First-principles data

HSE06 gives BaLaRu2Ge2 (P4mm) an atomic volume of 25 A^3/atom.
HSE06 gives CrB4 (Pnnm) an atomic volume of 7 A^3/atom. Measurements on CrB4 (Immm) find a volume of 7.45 Å³/atom (diffraction).
optB88-vdW gives Ir2PdGa3 (P4/mmm) (+3% shear strain between [100] and [001]) a density of states within about 0.2 eV of the Fermi energy of 0.268 states/eV per atom, an elastic strain energy of 1.174 meV atom⁻¹ and a shear stress component of 0.929 GPa.
r²SCAN gives AlPbP (R3m) an atomic volume of 26 A^3/atom.
r²SCAN predicts that Cd3Mn2SeTe4 (I-4m2) (remark: not the ground state) has a ΔH_f of -0.6 eV/atom.
r2SCAN+SOC predicts that Au5Sn (C2) has a density of states within about 0.2 eV of the Fermi energy of 0.279 states/eV per atom.
r²SCAN gives ZnGePAs (Cc) an atomic volume of 21 A^3/atom.
PET-OMAD-S (machine-learned potential) predicts that ordered Zr0.25Ti0.75 (Pm-3m) has a maximum zone-centre phonon frequency ω_max of the modelled cell of 184.3 cm⁻¹ and a ΔH_mix from the Fm-3m end members Zr and Ti of 28.58 meV atom⁻¹.
PBEsol gives MgSnSeO6 (P312) a static dielectric constant κ of 12.
rigid-ion Morse (force field) predicts that Mg2ZnO3 (I4/mmm) (-2.4% uniaxial strain along [110]) has an elastic strain energy of 4.591 meV atom⁻¹ and a uniaxial stress (tension positive) of -6.844 GPa.
r²SCAN predicts that V2WTi (Fm-3m) (at 3 GPa) has a lowest zone-center optical phonon frequency (negative if imaginary) of 184.6 cm⁻¹.
HSE06 gives ScGeS (P4/nmm) an atomic volume of 18 A^3/atom.
HSE06 predicts that Zr4C2AsSe (P-6m2) has a calculated band gap E_g of 0.0 eV.
r²SCAN predicts that YAgS2 (P2/m) has a static dielectric constant κ of 16.
MACE-MPA-0 (machine-learned potential) predicts that Sr3ZnGe3Si2 (P-62m) has a shear modulus (VRH average) of 17.68 GPa, a VRH Young's modulus of 46.66 GPa, an elastic stiffness constant C11 of 62.73 GPa, an elastic stiffness constant C12 of 42.26 GPa, an elastic stiffness constant C13 of 23.59 GPa and an elastic stiffness constant C33 of 83.24 GPa.
PET-OMAD-S (machine-learned potential) gives ZrPtAl (P-62m) an atomic volume of 17 A^3/atom.
r²SCAN gives B3AlAsSb3 (P3m1) a lowest zone-center optical phonon frequency (negative if imaginary) of 48.14 cm⁻¹.
MACE-MPA-0 (machine-learned potential) gives Zn2AuCu (P4/mmm) a ΔH_f of -0.1 eV/atom.
PBEsol predicts that Si2CGe (P-4m2) (-0.5% uniaxial strain along [100]) has an atomic volume of 15 A^3/atom.
MS0 predicts that Cr3Si-type Mo3Pt has a calculated band gap E_g of 0.0 eV. Experiment gives Mo3Pt (Pm-3n) a band gap of 0 eV (A15, a metal, no gap).
WC gives HfRuCoAl (F-43m) a calculated band gap E_g of 0.0 eV.
r²SCAN gives strontium oxide (P42/mnm) an atomic volume of 23 A^3/atom. Measurements on SrO (Fm-3m) find a volume of 17.18 Å³/atom (diffraction).
PBEsol gives Hf3Ta2NbC6 (P-3m1) a lowest zone-center optical phonon frequency (negative if imaginary) of 77.39 cm⁻¹, an ab-plane electron-phonon resistivity at 300 K of 17.50 μΩ·cm, a ρ_c (phonon-limited, 300 K) of 16.50 μΩ·cm, an electron-phonon mass enhancement parameter λ of 0.520 and a mean free path of electrons at 300 K of 6.568 nm.
HSE06 predicts that Ag2CuGeTe4 (I-42m) has a density of states within about 0.2 eV of the Fermi energy of 0.420 states/eV per atom.
PBEsol predicts that Al4P3N (R3m) has an atomic volume of 18 A^3/atom.
PBEsol gives Zn6Ta3VO16 (Cm) a ΔH_f of -2.1 eV/atom.
optB88-vdW predicts that Ti5Al2 (C2/m) (at 12 GPa) has a calculated band gap E_g of 0.0 eV.
LDA predicts that In2Ga4PAs5 (Pmm2) (-3.6% uniaxial strain along [001]) has an elastic strain energy of 6.732 meV atom⁻¹ and a uniaxial stress (tension positive) of -2.440 GPa.
HISS gives rhombohedral La2MnNiO6 (R-3) a calculated band gap E_g of 3.6 eV. Measurements on La2MnNiO6 (P21/c) find a band gap of 1.4 eV.
LDA predicts that Si (P-62m) has a density of states within about 0.2 eV of the Fermi energy of 0.436 states/eV per atom.
PBEsol+U gives InFeB2O6 (R-3) (remark: not the ground state) a net magnetization of 0.5 μ_B/atom.
PET-OMat-S (machine-learned potential) predicts that BaCuSn3 (I4mm) has a lowest zone-center optical phonon frequency (negative if imaginary) of 60.63 cm⁻¹.